Computed values

| formula | space group | system | theory | remark | result | measured |
|---|---|---|---|---|---|---|
| FeNi4 | Immm | -1.5% biaxial strain in the (100) plane | PBEsol+DMFT | - | largest lasting moment of a d shell in the paramagnet 2.328 μB; largest instantaneous moment of a d shell 2.639 μB | - |
| Ti₂Mn₂Ru | #166 | - | SCAN+rVV10 | doubtful | density of states within about 0.2 eV of the Fermi level 0.955 states/eV per atom; spin polarisation near the Fermi level -37.32 %; largest spin moment on one atom 3.325 μB | - |
| tantalum diantimonide | #139 | - | HSE06 hybrid DFT | - | volume 21.0 Å³/atom | - |
| InGa₄P₅ | #160 | uniaxial strain ∥ [0001]: -1% | r2SCAN meta-GGA | - | volume 21.2 Å³/atom | - |
| Na₂PdO₂ | #36 | - | r2SCAN meta-GGA | doubtful | hole mass (harmonic mean over directions) 2.698 m_e | - |
| Ta₃Nb₄ | #139 | (110)-plane biaxial strain: +0.75% | DFT (PBEsol) | - | lowest optical phonon at the zone centre (negative if imaginary) 36.69 cm⁻¹ | - |
| CdAl₄As₄Se | #160 | - | DFT (PBEsol) | doubtful | electron effective mass 0.10 m_e | - |
| TiTa₂N | #129 | - | HSE06 hybrid DFT | - | calculated band gap 0.00 eV | - |
| ZrAgCu4 | F-43m | - | HSE06 hybrid DFT | - | formation energy -0.13 eV/atom | - |
| InAl₃P₄ | #156 | applied [0001]–[11̄00] shear of +4.5% | DFT-LDA | - | calculated smallest direct gap 1.577 eV | - |
| LiTiRhPb | #216 | under uniaxial strain of +1% in the [001] direction, other dimensions fixed | PBEsol+DMFT | - | largest lasting moment of a d shell in the paramagnet 0.028 μB; largest instantaneous moment of a d shell 1.643 μB | - |
| TaNb₄ | #87 | - | BEEF-vdW | - | volume 18.2 Å³/atom | - |
| BaSrAuO₂I | #12 | - | HSEsol | doubtful: it includes the strain energy of another functional's geometry | energy of mixing from Ba2AuO2I and Sr2AuO2I in the R-3m structure 5.424 meV/atom | - |
| Mg₃Y₆Cu₂Ni | #65 | - | HSE06 hybrid DFT | - | density of states within about 0.4 eV of the Fermi level 0.561 states/eV per atom; highest zone-centre vibration of the computed cell 219.7 cm⁻¹; energy of mixing from MgY2Cu and MgY2Ni in the P4/mmm structure -4.201 meV/atom | - |
| magnesium boronitride | #123 | (001)-plane biaxial strain: -0.8% | optB88-vdW | - | volume 10.9 Å³/atom | unstrained Mg3BN3 (P63/mmc): volume 12.46 Å³/atom (diffraction) |
| BiCuSeO | #129 | - | DFT (PBEsol) | - | calculated band gap 0.28 eV | band gap 0.8 eV (tetragonal ZrCuSiAs type, powder, 300 K, UV-Vis diffuse reflectance) |